DFT results

## InBAsBi (R3m)
PET-MAD-S 1.6 (machine-learned potential) results
remark: without LO-TO splitting
highest Γ-point phonon frequency: 592 cm^-1

## Al2Ca (I4/mmm)
DFT-PBEsol results
remark: without LO-TO splitting
highest Γ-point phonon frequency: 267 cm^-1

## WGeSi2O8 (Pm)
PET-OMAD-S (machine-learned potential) results
remark: without LO-TO splitting
highest Γ-point phonon frequency: 884 cm^-1

## Hg2SSe (R3m), on the lattice of Cd2SSe
MACE-MPA-0 (machine-learned potential) results
remark: without LO-TO splitting
highest Γ-point phonon frequency: 230 cm^-1

## Al3PAs2 (P3m1)
PET-MAD-S 1.6 (machine-learned potential) results
remark: without LO-TO splitting
highest Γ-point phonon frequency: 430 cm^-1

## Pt2Mo-type Ni2V (Immm), -1% uniaxial strain along [100]
DFT-PBEsol results
remark: without LO-TO splitting
highest Γ-point phonon frequency: 281 cm^-1

## Mg2ZnO3 (P-3m1), -2% biaxial strain in the (0001) plane
rigid-ion Morse (force field) results
remark: without LO-TO splitting
highest Γ-point phonon frequency: 737 cm^-1

## Ce2ZrS6 (P-3m1)
SevenNet-0 (machine-learned potential) results
remark: without LO-TO splitting
highest Γ-point phonon frequency: 263 cm^-1

## HgCd2S3 (P3m1)
Stillinger-Weber (force field) results
remark: without LO-TO splitting
highest Γ-point phonon frequency: 376 cm^-1

## Ca3P2As4I4 (P3m1)
PET-OMAD-S (machine-learned potential) results
remark: doubtful: it relaxed to a cell whose proportions differ from the given one's by over 8%; without LO-TO splitting
highest Γ-point phonon frequency: 373 cm^-1

## AgLi5O2S (P4/mmm)
optB88-vdW results
remark: without LO-TO splitting
highest Γ-point phonon frequency: 585 cm^-1

## ordered In0.4Ga0.6N (C2)
GFN1-xTB (tight binding) results
remark: without LO-TO splitting
highest Γ-point phonon frequency: 472 cm^-1

## WGe2 (I4/mmm), at 4.5 GPa
PET-MAD-S 1.6 (machine-learned potential) results
remark: without LO-TO splitting
highest Γ-point phonon frequency: 275 cm^-1

## CdSn2CaO4 (Pm)
MACE-MPA-0 (machine-learned potential) results
remark: without LO-TO splitting
highest Γ-point phonon frequency: 514 cm^-1

## Mo2VN3 (P6_3/mmc)
SevenNet-0 (machine-learned potential) results
remark: without LO-TO splitting
highest Γ-point phonon frequency: 662 cm^-1

## PbSi3 (R3m)
SevenNet-0 (machine-learned potential) results
remark: doubtful: it relaxed to a cell whose proportions differ from the given one's by over 8%; without LO-TO splitting
highest Γ-point phonon frequency: 450 cm^-1

## MgZnGa4O8 (F-43m)
SevenNet-0 (machine-learned potential) results
remark: without LO-TO splitting
highest Γ-point phonon frequency: 658 cm^-1

## ordered Cd0.5Zn0.5S (P-6m2)
DFT (LDA) results
remark: without LO-TO splitting
highest Γ-point phonon frequency: 324 cm^-1

## CrO3 (Ama2), +1.5% uniaxial strain along [001], other dimensions held
PBE+D3(BJ) results
remark: without LO-TO splitting
highest Γ-point phonon frequency: 1049 cm^-1

## B2 MgLi, at 1.5 GPa
revPBE results
remark: without LO-TO splitting
highest Γ-point phonon frequency: 333 cm^-1

## BaCaSn2O6 (Pm)
rigid-ion Morse (force field) results
remark: doubtful; without LO-TO splitting
highest Γ-point phonon frequency: 798 cm^-1

## Li2PBiO6 (R3)
MACE-MPA-0 (machine-learned potential) results
remark: without LO-TO splitting
highest Γ-point phonon frequency: 657 cm^-1

## zinc-blende InAs, +1.5% uniaxial strain along [111]
r2SCAN+D4 results
remark: without LO-TO splitting
highest Γ-point phonon frequency: 211 cm^-1
expt.: unstrained InAs (zincblende, F-43m): highest zone-centre phonon = 217.4 cm⁻¹ (300 K, polarized micro-Raman)

## cinnabar CdTe (P3_121)
Stillinger-Weber (force field) results
remark: without LO-TO splitting
highest Γ-point phonon frequency: 173 cm^-1
expt.: CdTe (F-43m): highest zone-centre phonon = 141 cm⁻¹ (Raman scattering)

## ordered Hf0.5Ti0.5S2 (P-3m1), -2% biaxial strain in the (0001) plane
PET-OMat-S+D3(BJ) (machine-learned potential) results
remark: without LO-TO splitting
highest Γ-point phonon frequency: 372 cm^-1

## Cu5FBr4 (I4/mmm)
GFN1-xTB (tight binding) results
remark: without LO-TO splitting
highest Γ-point phonon frequency: 195 cm^-1

## PtLi4 (Im-3m)
PET-OMat-S (machine-learned potential) results
remark: without LO-TO splitting
highest Γ-point phonon frequency: 436 cm^-1

## β-Si3N4
SevenNet-l3i5 (machine-learned potential) results
remark: without LO-TO splitting
highest Γ-point phonon frequency: 1017 cm^-1
expt.: highest zone-centre phonon = 1047 cm⁻¹ (Raman)

## Ni2Pt2GeSi3 (Pm)
PET-OMat-S (machine-learned potential) results
remark: without LO-TO splitting
highest Γ-point phonon frequency: 382 cm^-1

## tetragonal ZrO2
DFT-PBEsol results
remark: without LO-TO splitting
highest Γ-point phonon frequency: 641 cm^-1
expt.: highest zone-centre phonon = 648 cm⁻¹ (tetragonal, powder, Raman spectroscopy)

## w-BN (P63mc), +1% biaxial strain in the (10-10) plane
DFT-PBEsol results
remark: without LO-TO splitting
highest Γ-point phonon frequency: 1104 cm^-1
expt.: unstrained BN (hexagonal, AA' stacking, P63/mmc): highest zone-centre phonon = 1366 cm⁻¹ (Raman spectroscopy)

## SrZrN2 (R-3m), -2.4% biaxial strain in the (0001) plane, other dimensions held
BLYP results
remark: without LO-TO splitting
highest Γ-point phonon frequency: 599 cm^-1